Formula; Space group; Case; Method; Remark; Result; measured
demicheleite-(Cl) (bismuth sulfide chloride); -; -; HSE06@PBE; -; computed electronic band gap 2.41 eV; band gap = 1.9 eV (powder)
CoNbO4; C2/m; -; BLYP; doubtful: it includes the strain energy of another functional's geometry; E_form -2.05 eV atom⁻¹; -
Sn2SSe; P21/m, no. 11; nanosheet, layer count 2; GLLB-SC; -; electron effective mass 0.18 m_e; -
La4S5O; Cm; -; PBE; -; bulk modulus B 62 GPa; -
AuCuBi; P4/nmm; (100) surface, 10.5 Å film; PBEsol; -; DOS within ~0.2 eV of E_F 0.366 states/eV per atom; -
MgCdZnO3; P3m1; -; PBE; -; "length of lattice vector a 3.361 Å; unit cell dimension c 8.411 Å; crystallographic density D_x 5.047 g cm⁻³; mean nearest-neighbour distance 2.019 Å; minimum distance between any two atoms 1.968 Å"; -
cubic boron arsenide (110); F-43m, no. 216; d_slab = 11.9 Å; PBE; -; EA 4.92 eV; -
La2B3C; Amm2, no. 38; -; r²SCAN+SOC; -; DOS within ~0.4 eV of E_F 0.426 states/eV per atom; -
MoGeSi; I4mm; (110) surface, 6.9 Å film; rev-vdW-DF2; -; DOS within ~0.2 eV of E_F 0.692 states/eV per atom; -
fluorite-type CoSi2; Fm-3m; (110) surface, 9.5 Å film; PBE; -; WF 4.84 eV; CoSi2 (Fm-3m): work function = 4.4 eV (approximate mid-value of reported values)
GaIn2K; F-43m, no. 216; -; PBEsol; doubtful: the cell and its end members may not have kept one structure; mixing enthalpy with respect to Fm-3m KIn3 and Fm-3m KGa3 -5.797 meV atom⁻¹; -
Ru2TaSc; Fm-3m, no. 225; -; PET-MAD-S 1.6 (machine-learned potential); -; E_form -0.70 eV atom⁻¹; -